DFT results

crystal, symmetry, functional, result, measured
vanadium palladium sulfide (VPdS2), "R-3m, no. 166", DFT-PBEsol, second-order elastic constant C13 79.95 GPa; second-order elastic constant C33 489.0 GPa; second-order elastic constant C44 33.74 GPa; direction-averaged ωp 3.386 eV; intraband plasma frequency ωp (E ∥ ab) 3.963 eV; intraband plasma energy for polarisation parallel to the c axis 1.727 eV, -
Ga4SiO4, "I-4, no. 82", DFT-PBEsol, second-order elastic constant C13 72.74 GPa; second-order elastic constant C33 133.0 GPa; second-order elastic constant C44 51.04 GPa; VRH Poisson's ratio 0.313; isotropic aggregate VP 5.347 km s⁻¹; polycrystalline transverse sound velocity 2.788 km s⁻¹, -
Al2SSe2, "I4_1md, no. 109", DFT-PBEsol, second-order elastic constant C13 9.42 GPa; second-order elastic constant C33 44.82 GPa; second-order elastic constant C44 17.48 GPa; VRH Poisson's ratio 0.302; isotropic aggregate VP 3.839 km s⁻¹; polycrystalline transverse sound velocity 2.044 km s⁻¹, -
BeZn2S2Se, "P3m1, no. 156", DFT-PBEsol, second-order elastic constant C13 45.91 GPa; second-order elastic constant C33 159.0 GPa; second-order elastic constant C44 31.81 GPa; VRH Poisson's ratio 0.298; isotropic aggregate VP 5.466 km s⁻¹; polycrystalline transverse sound velocity 2.933 km s⁻¹, -
alpha-titanium, "P6_3/mmc, no. 194", DFT-r2SCAN, second-order elastic constant C13 75.98 GPa; second-order elastic constant C33 196.9 GPa; second-order elastic constant C44 51.97 GPa; VRH Poisson's ratio 0.305; isotropic aggregate VP 6.393 km s⁻¹; polycrystalline transverse sound velocity 3.387 km s⁻¹, "C13 = 69 GPa (hcp, single crystal, 298 K), C33 = 181 GPa (hcp alpha, single crystal, ultrasonic), C44 = 46.7 GPa (single crystal, 300 K), Poisson's ratio = 0.34 (>99% pure), longitudinal speed of sound = 6100 m/s, or 6.1 km/s (typical value), transverse speed of sound = 3.11 km/s (polycrystal, 293 K)"
Pb2TeBr2, "R-3m, no. 166", DFT (LDA), second-order elastic constant C13 17.41 GPa; second-order elastic constant C33 27.72 GPa; second-order elastic constant C44 13.09 GPa; VRH Poisson's ratio 0.289, -
CsBa2O6At, "R-3, no. 148", DFT-PBEsol, second-order elastic constant C13 18.63 GPa; second-order elastic constant C33 68.94 GPa; second-order elastic constant C44 15.35 GPa; VRH Poisson's ratio 0.332; isotropic aggregate VP 3.289 km s⁻¹; polycrystalline transverse sound velocity 1.651 km s⁻¹, -
intermetallic V2MoRh, "P4/mmm, no. 123", DFT-PBEsol, second-order elastic constant C13 205.8 GPa; second-order elastic constant C33 317.2 GPa; second-order elastic constant C44 93.46 GPa; VRH Poisson's ratio 0.337; isotropic aggregate VP 6.365 km s⁻¹; polycrystalline transverse sound velocity 3.155 km s⁻¹, -
lanthanum rhodium telluride (La2RhTe), "R-3m, no. 166", DFT-PBEsol, second-order elastic constant C13 51.38 GPa; second-order elastic constant C33 103.6 GPa; second-order elastic constant C44 32.32 GPa; VRH Poisson's ratio 0.319; isotropic aggregate VP 3.753 km s⁻¹; polycrystalline transverse sound velocity 1.934 km s⁻¹, -
cesium zinc phosphide (CsZnP), "P6_3/mmc, no. 194", DFT-PBEsol, second-order elastic constant C13 9.80 GPa; second-order elastic constant C33 64.28 GPa; second-order elastic constant C44 16.66 GPa; VRH Poisson's ratio 0.223; isotropic aggregate VP 3.979 km s⁻¹; polycrystalline transverse sound velocity 2.375 km s⁻¹, -
tantalum tungsten vanadium sulfide (TaWV2S8), "P3m1, no. 156", rVV10, second-order elastic constant C13 11.22 GPa; second-order elastic constant C33 56.64 GPa; second-order elastic constant C44 8.84 GPa; largest atomic spin magnetic moment 0.836 Bohr magnetons; VRH Poisson's ratio 0.275, -
europium magnesium copper phosphide (Eu3Mg2Cu2P4), "P-3m1, no. 164", DFT-PBEsol, second-order elastic constant C13 43.44 GPa; second-order elastic constant C33 103.1 GPa; second-order elastic constant C44 57.50 GPa; largest atomic spin magnetic moment 6.771 Bohr magnetons; VRH Poisson's ratio 0.216; isotropic aggregate VP 4.949 km s⁻¹, -